Computed values

| compound | space group | system | functional | remark | result | expt. |
|---|---|---|---|---|---|---|
| perovskite potassium magnesium trifluoride | Pm-3m | using r2SCAN+D4 cell and atomic positions | r2SCAN | of the electrons alone, at long wavelengths | refractive index 1.42; birefringence 0.000 | refractive index 1.404 (at 632.8 nm) |
| cesium tetrachloromercurate (Cs2HgCl4) | Pnma | - | revTPSS | - | calculated band gap 3.29 eV | - |
| Be2C | Fm-3m | - | r2SCAN+D4 | - | lattice constant a 4.311 Å | a = 4.34 Å (CaF2 type) |
| Cs2ZnGe3Se8 | P2_12_12_1 | - | r2SCANh | - | volume 31.8 Å³/atom | volume 30.14 Å³/atom (293 K, diffraction) |
| inverse spinel cobalt gallate | Imma | - | r2SCANh | - | formation energy -1.93 eV/atom | - |
| rock-salt titanium mononitride | Fm-3m | - | r2SCAN-L | the same as its TO mode, since it is a metal in this method | LO phonon at Γ 518 cm⁻¹ | - |
| aluminum titanium nitride AlTi4N3 | P6_3/mmc | - | optB88-vdW | - | elastic constant C33 366 GPa; elastic constant C44 158 GPa; elastic constant C66 152 GPa | - |
| η-TiNi3 | P6_3/mmc | - | MS2 | - | elastic constant C33 413 GPa; elastic constant C44 97.8 GPa; elastic constant C66 117 GPa | - |
| TbFeO3 | Pnma | - | HSE06 | - | static dielectric constant 25.6 | static permittivity 22.6 (orthorhombic perovskite, single crystal, along b, 300 K, infrared reflectivity fit) |
| CsBiGeS4 | P21/c | - | r2SCAN, corrected for spin-orbit coupling | - | calculated band gap 1.90 eV | CsBiGeS4 (monoclinic): band gap 2.28 eV |
| rock-salt europium(II) telluride | Fm-3m | - | PBE | - | volume 34.9 Å³/atom | volume 35.68 Å³/atom (diffraction) |
| GdCd4O(BO3)3 | Cm | - | r2SCAN+D4 | - | lattice constant a 7.913 Å; lattice constant b 15.659 Å; lattice constant c 3.518 Å; cell angle β 100.04 degrees | - |
| wolframite indium tantalate | P2/c | - | r2SCAN+D3 | - | elastic constant C33 316 GPa; elastic constant C44 79.6 GPa; elastic constant C66 78.0 GPa | - |
| TmPt2 intermetallic | Fd-3m | - | optB86b-vdW | 4f moments left out | magnetic moment 0.00 μB/atom | - |
| marcasite-type OsAs2 | - | - | revTPSS | - | formation energy -0.21 eV/atom | - |
| tetragonal thallium indium ditelluride | - | - | revTPSS | - | formation energy -0.37 eV/atom | - |